rhombohedral SbI3 (R-3)
functional: PBE+D3(BJ)
lattice constant a: 7.390 angstrom
lattice parameter c: 20.48 angstrom
crystal density: 5.169 g/cm3
mean nearest-neighbour distance: 3.018 angstrom
average layer-to-layer distance: 6.826 angstrom
measured: a = 7.48, c = 20.9 Å (diffraction), density = 4.92 g/cm³ (rhombohedral, 298 K)

ordered TiGe0.5Si1.5 (#5), (100) surface plane, 4.2 Å thick film
functional: PBEsol
mean nearest-neighbour distance: 2.460 angstrom
distance between the top and bottom atomic planes of the slab: 2.441 angstrom
minimum nearest-neighbour distance: 2.407 angstrom

ZrTiP2Cl2 (Pm), sheet, 1 layer
functional: r2SCAN+D3(BJ)
mean nearest-neighbour distance: 2.484 angstrom
thickness t measured between outermost atomic centres: 3.026 angstrom
lattice constant a: 3.584 angstrom
lattice parameter b: 6.207 angstrom

Br1 Cl1 Cs1 I1 Pb1 (#47)
functional: HSE06@PBE
calculated band gap: 1.82 eV

Mg1 Pt1 Sc1 Si1 (#186), (10-10) surface plane, 3.7 Å thick film
functional: LDA
remark: doubtful: it includes the strain energy of another functional's geometry
surface energy per unit area: 1.90 J/m²

Al1 B1 N2 (#160), (11-20) surface plane, 5.7 Å thick film
functional: r²SCAN
remark: doubtful: the cells may differ in a second way, such as a distortion that only some of them made, so their differences needn't come from the stated change
surface energy per unit area: 0.83 J/m²

Cr1 Cu1 O2 (#12), neutral vacant O site, 32-atom simulation cell
functional: PBEsol
total magnetization of the cell: 0.001 Bohr magnetons
maximum atom-resolved spin moment: 2.676 Bohr magnetons

In1 Na1 Te2 (#140)
functional: HSE06@PBE
calculated band gap: 1.34 eV

NiAs-type MnSb, (11-20) surface plane, 8.2 Å thick film
functional: PBE
surface energy per unit area: 0.90 J/m²

Al4P3Sb (Cm)
functional: WC
remark: doubtful: it includes the strain energy of another functional's geometry
E_form: -0.44 eV atom⁻¹

H3 Li1 Mg1 (#161), (11-20) surface plane, 9.9 Å thick film
functional: PBE+D3
E_vac − E_VBM: 5.59 eV

Pb1 S1 Se1 Sn1 (#160)
functional: PBEsol
average volume per atom: 26.9 A^3/atom